ordered PbS0.5Se0.5 (R-3m, #166) / PBE0 / calculated minimum direct energy gap 1.160 eV; vs measured: PbS0.5Se0.5 (alloy, Fm-3m): band gap 0.33 eV (300 K)
ordered Cd0.5Hg0.5Te (P3m1, #156) / DFT (LDA) (remark: without LO-TO splitting) / top zone-centre optical mode 151 cm^-1
Co2 Ni1 Ru1 Si8 (R3m, #160) / GFN1-xTB (tight binding) / cell volume per atom 15 Å³/atom
Ag1 Bi2 In1 (P-6m2, #187) / AM05 (remark: doubtful) / D(E) averaged from about 0.2 eV below to about 0.2 eV above EF 0.561 states/eV per atom
alpha-LiAlO2 (R-3m) / DFT-PBE / elastic stiffness coefficient c33 253.1 GPa / elastic stiffness coefficient c44 59.32 GPa / ν (Hill average) 0.214 / longitudinal sound velocity vl (polycrystalline) 9.135 km s⁻¹ / transverse wave speed cT in a polycrystalline solid 5.510 km s⁻¹ / Debye temperature derived from elastic moduli 897.4 K; vs measured: LiAlO2 (phase not stated): Debye temperature 676 K (calorimetric, low-temperature heat capacity)
Cr1 Pt1 Te4 (P2/m, #10), 4 GPa / rev-vdW-DF2 / D(E) averaged from about 0.2 eV below to about 0.2 eV above EF 0.360 states/eV per atom / spin polarisation in the vicinity of the Fermi level 13.08 % / max. atomic spin moment ms 2.751 μ_B
ZrTa2B3 (P-3m1) / MACE-MPA-0 (machine-learned potential) / E_form -0.6 eV atom⁻¹
Ba2 La1 O6 Ta1 (R-3, #148), (0001) plane strained biaxially by +2% / HSE06@PBE / calculated minimum direct energy gap 5.261 eV
Ta2InC (P63/mmc) / DFT-PBE / cell volume per atom 16 Å³/atom
ordered PbZr0.5Ti0.5O3 (Amm2, #38), (001) plane strained biaxially by -1.5% / DFT-PBE (remark: doubtful) / me* 0.34 mₑ
half-Heusler MgCuBi / optB86b-vdW / calculated bandgap energy 0.0 eV
TiMo2NbS8 (P3m1), -1% uniaxial strain along [1-100] / PBE+D3(BJ) / D(E) averaged from about 0.4 eV below to about 0.4 eV above EF 0.296 states/eV per atom / E_strain 1.117 meV/atom / longitudinal stress in uniaxial tension (+) or compression (−) -1.807 GPa
C1 N3 V4 (Pm-3m, #221), -2.4% uniaxial deformation along [001] / DFT-PBEsol / cell volume per atom 8 Å³/atom
Br1 P1 V2 (Amm2, #38) / DFT-PBE (remark: doubtful) / a 6.352 Å
TaVWN3 (Amm2), at 1.5 GPa / DFT-PBEsol / D(E) averaged from about 0.2 eV below to about 0.2 eV above EF 0.396 states/eV per atom
Al1 B5 N6 (P-62m, #189) / PET-OMAD-S+D3(BJ) (machine-learned potential) / E_form -1.2 eV atom⁻¹
Al1 Ga2 N3 (P63mc, #186), (10-10) plane strained biaxially by -1% / HSE06@PBE / calculated minimum direct energy gap 3.933 eV; vs measured: Al1 Ga2 N3 (alloy, P63mc): band gap 4.09 eV (film, photoluminescence peak)
Bi2 Pd3 S2 (R-3m, #166) / SevenNet-l3i5 (machine-learned potential) / cell volume per atom 21 Å³/atom
Cr4 Mg1 O7 (C2/c, #15) / PBE+U / max. atomic spin moment ms 3.010 μ_B
YGa2N3 (C2/c), on the lattice of YSc2N3 / mBJ (remark: doubtful) / orientationally averaged effective hole mass (harmonic average) 0.890 mₑ
Ni3 O6 S1 (R3, #146), using the Ni3SeO6 cell parameters / DFT-PBEsol / net spin moment 0.6 μB/atom
C1 Ta1 Zr1 (P3m1, #156) / optB88-vdW (remark: doubtful: it includes the strain energy of another functional's geometry) / E_form -0.6 eV atom⁻¹
hexagonal diamond Si (P63/mmc) / PET-OMAD-S (machine-learned potential) / cell volume per atom 20 Å³/atom; vs measured: Si (Fd-3m): volume 20.02 Å³/atom (diffraction)
Hf1 Pt1 Si1 (F-43m, #216), +3% uniaxial deformation along [001] / rev-vdW-DF2 / E_strain 6.604 meV/atom / longitudinal stress in uniaxial tension (+) or compression (−) 3.775 GPa
H6 Mg1 Zr1 (R-3m, #166) / DFT-PBEsol / cell volume per atom 7 Å³/atom
As1 Ga2 N1 (P3m1, #156), +1% uniaxial deformation along [11-20] / DFT-PBE / a 3.629 Å / cell parameter along the c axis 6.087 Å / ρ_calc 5.426 g/cc / average nearest-neighbor distance ⟨dNN⟩ 2.116 Å / shortest As nearest-neighbour distance 2.373 Å / distance from As to its farthest first-shell neighbor 2.498 Å
Ag1 H1 O6 V2 (R3, #146) / DFT-PBEsol / a 4.778 Å / cell parameter along the c axis 15.80 Å / ρ_calc 4.891 g/cc / average nearest-neighbor distance ⟨dNN⟩ 1.694 Å
ordered Ba0.2Ca0.8VO3 (P1, #1) / DFT (r2SCAN) / max. atomic spin moment ms 1.010 μ_B
Hf1 S1 Se1 (P3m1, #156), +1.2% [11-20]/[1-100] shear strain / PBE+D3(BJ) / E_strain 0.553 meV/atom / shear stress 0.648 GPa
Au2 Li1 (P-3m1, #164) / SevenNet-l3i5 (machine-learned potential) / cell volume per atom 17 Å³/atom
Pt (Im-3m, #229) / DFT (r2SCAN) (remark: doubtful: it includes the strain energy of another functional's geometry) / structural energy difference ΔE relative to the fcc phase 94.11 meV/atom
ε-FeSi (P213) / HSEsol (remark: doubtful: the k-points may have missed a band edge, or a crossing of bands) / calculated bandgap energy 1.4 eV; vs measured: band gap 0.06 eV (B20, approximate value)